DFT results

formula; symmetry; system; theory; remark; result; experimental value
Au5Al; -; (10-10)-oriented film, ~13 Å slab cut parallel to the {11-20} planes of the hexagonal parent structure; DFT-PBEsol; doubtful; work function Φ 5.05 eV; -
HfTiCrIr; I4/mmm; -; DFT-r2SCAN; doubtful; enthalpy of formation -0.49 eV per atom; -
Tl2HfSe3; P2_1/m; -; DFT-HSE06; -; average volume per atom 29.4 Å^3/atom; volume 27.78 Å³/atom (296 K, diffraction)
HfNiPdSn; F-43m; -; AM05; -; density of states N(E) averaged over approximately EF ± 0.4 eV 0.490 states/eV per atom; -
AuCu3Sn4; P-3m1; -; DFT-PBEsol; -; density of states N(E) averaged over approximately EF ± 0.2 eV 0.324 states/eV per atom; -
ordered AlP0.125As0.75Sb0.125; Pmm2; Si at the P position (Si_P), 1 out of 4; DFT-HSE06; -; "theoretical max. energy gap near EF 1.222 eV; theoretical energy separation between the highest filled and lowest empty states 0.000 eV"; -
VMn3Te8; R-3m; 2D sheet, 1 monolayer; rVV10; -; enthalpy of formation -0.06 eV per atom; -
ordered Sn0.5Ge0.25Si0.25; P6_3mc; neutral antisite Ge on the Si sublattice (Ge_Si), 32-atom supercell, elemental reference states; DFT (LDA); doubtful: it includes the strain energy of another functional's geometry; formation energy -0.29 eV; -
(0 1 0)-oriented KAuCdS2 surface; P2/c; 16.0 Å thick film; DFT-r2SCAN; -; γ_surf 0.51 J m⁻²; -
Ca3Pd2; P4/mbm; (101) surface, 14.5 Å film; MACE-MPA-0 (machine-learned potential); -; γ_surf 0.71 J m⁻²; -
NbPt3; -; (100)-oriented film, film thickness ~9 Å; DFT-HSE06; -; density of states N(E) averaged over approximately EF ± 0.2 eV 0.454 states/eV per atom; -
Sr2Bi2O2Se3; C2/m; -; DFT-PBEsol; -; average volume per atom 23.9 Å^3/atom; Sr2Bi2O2Se3 (P21/c): volume 24.33 Å³/atom (295 K, diffraction)
ordered CuIn1.5Ga0.5; P-4m2; neutral O interstitial (O_i), 24-atom supercell, elemental reference states; DFT-r2SCAN; doubtful; formation energy -1.37 eV; -
Ti2TaCo3; P4/mmm; -; DFT-r2SCAN; -; "unit-cell edge length a 2.891 Å; unit-cell parameter c 9.419 Å; density 9.569 g/cm^3; mean nearest-neighbor separation 2.516 Å; shortest interatomic distance 2.450 Å"; -
CaBiO3; R3; Na substituting for Ca (site 2 of 2), 25% Na; DFT (LDA); doubtful: the moment doesn't fit the electron count, so bands are partly filled on this k-mesh; "theoretical max. energy gap near EF 1.627 eV; theoretical energy separation between the highest filled and lowest empty states 0.000 eV"; -
ordered In0.5Ga0.5As; I-42m; neutral antisite As on the Ga sublattice (As_Ga) (site 1 of 2), 32-atom supercell, elemental reference states; DFT-HSE06; doubtful: it includes the strain energy of another functional's geometry; formation energy 2.46 eV; -
Ni5ZnP; P4/mmm; C at the P position (C_P), 1 out of 4; DFT-HSE06; doubtful: it includes the strain energy of another functional's geometry; energy of substitution 3.62 eV; -
Pt3Ag5; R-3m; neutral H interstitial (H_i), 32-atom host supercell, Pt-rich regime; WC; doubtful: it includes the strain energy of another functional's geometry; formation energy -0.36 eV; -
SrTl3; Pm-3m; (111) surface, 8.4 Å film; DFT-r2SCAN; -; "mean nearest-neighbor separation 3.401 Å; slab thickness between the outermost nuclei 5.784 Å; shortest interatomic distance 3.333 Å"; -
Zr2PtGa2; P4/mbm; -; r²SCAN+D3(BJ)+SOC; -; density of states N(E) averaged over approximately EF ± 0.4 eV 0.368 states/eV per atom; -
potassium germanium fluoride (K2GeF6); Fm-3m; (1 1 1) surface, 14.2 Å thick film; PBEsol+D3(BJ); -; conduction band minimum below the vacuum level 1.74 eV; -
CaY2Cu2Al7; C2/m; neutral Y vacancy, 36-atom cell, from the pure elements; DFT-PBEsol; -; formation energy 2.84 eV; -
PtAu7; Fm-3m; neutral antisite Au on the Pt sublattice (Au_Pt), 32-atom host supercell, Au-rich regime; PET-OMAD-S (machine-learned potential); -; formation energy 0.03 eV; -
(0 0 1)-oriented MgLa3Al surface; Cmcm; 8.2 Å thick film; DFT-PBEsol; -; density of states N(E) averaged over approximately EF ± 0.2 eV 1.145 states/eV per atom; -